Ba3Lu2O7 (I4/mmm), at 12 GPa
functional: r²SCAN
cell volume per atom: 15 Å^3/atom

Na5PS (P4/mmm)
functional: rSCAN
cell volume per atom: 22 Å^3/atom

La3O4I (#123)
functional: r2SCAN+D3(BJ)-ATM
cell volume per atom: 21 Å^3/atom

Ga2Au2Ba (#139)
functional: vdW-DF-cx
cell volume per atom: 23 Å^3/atom

rhombohedral Al4C3 (#166), -1.2% uniaxial strain along [11-20]
functional: PET-OMAD-S (machine-learned potential)
cell volume per atom: 11 Å^3/atom
measured: unstrained Al4C3 (R-3m): volume = 11.42 Å³/atom (diffraction)

In4NPAs2 (#111)
functional: r2SCAN+D3(BJ)
cell volume per atom: 24 Å^3/atom

GaIn5As3PSb2 (#1), +2.4% biaxial strain in the (010) plane
functional: r²SCAN
cell volume per atom: 30 Å^3/atom

InAg5Ca (#119)
functional: r²SCAN
cell volume per atom: 20 Å^3/atom